First-principles data

crystal  case  functional  remark  volume [Å³/atom]  experiment
t-O2Zr  +1% (110) biaxial strain  rigid-ion Morse (force field)  doubtful  11.2  unstrained O2Zr (P42/nmc): volume 11.13 Å³/atom (diffraction)